Computed values

## gallium selenide (P-6m2, No. 187), 2D sheet, 2-layer slab
HSE06@PBE results
electron affinity: 3.6 eV
experiment: GaSe (phase not stated): electron affinity 3.35 eV

## zinc thiogallate, slab model of the (101) surface, ca. 9 Å thick, in the ordered crystal's own setting, outermost S sites occupied by Te
SCAN results
electron affinity: 3.9 eV

## beta-cristobalite silica(110) surface (I-42d, No. 122), t$_{film}$ = 5.3 Å
DFT (PBEsol) results
electron affinity: 3.3 eV
experiment: SiO2 (amorphous): electron affinity 0.9 eV (298 K)

## B2CSe, sheet
DFT (PBE) results
remark: doubtful
electron affinity: 3.2 eV

## Al$_{2}$Ga$_{3}$As$_{4}$Sb(11-20) surface (R3m, No. 160), t$_{film}$ = 8.2 Å
DFT (PBEsol) results
electron affinity: 4.2 eV

## tungsten disulfide (P6$_{3}$/mmc, No. 194), 2D sheet, 1 ML
rev-vdW-DF2 results
electron affinity: 4.0 eV
experiment: WS2 (R3m): electron affinity 3.62 eV (film, 1 layer, inverse photoemission with UPS)

## AlGa$_{2}$In$_{2}$As$_{5}$(11-20) surface (R3m, No. 160), t$_{film}$ = 8.4 Å
HSEsol results
electron affinity: 3.8 eV

## wurtzite magnesium telluride(11-20) surface (P6$_{3}$mc, No. 186), t$_{film}$ = 11.4 Å
HSE06@PBE results
electron affinity: 2.9 eV

## baddeleyite-type titanium dioxide(001) surface, t$_{film}$ = 5.0 Å
r2SCAN meta-GGA results
electron affinity: 4.6 eV
experiment: TiO2 (phase not stated): electron affinity 3.9 eV

## PbBaSSe(11-20) surface (R3m, No. 160), t$_{film}$ = 9.0 Å
rSCAN results
electron affinity: 2.1 eV

## monoclinic zirconia(010) surface (P2$_{1}$/c, No. 14), t$_{film}$ = 7.8 Å
HSE06@PBE results
electron affinity: 1.3 eV
experiment: ZrO2 (phase not stated): electron affinity 2.07 eV

## InAlPAs (R3m), (11-20) surface, 8.1 Å film
DFT (PBEsol) results
electron affinity: 4.1 eV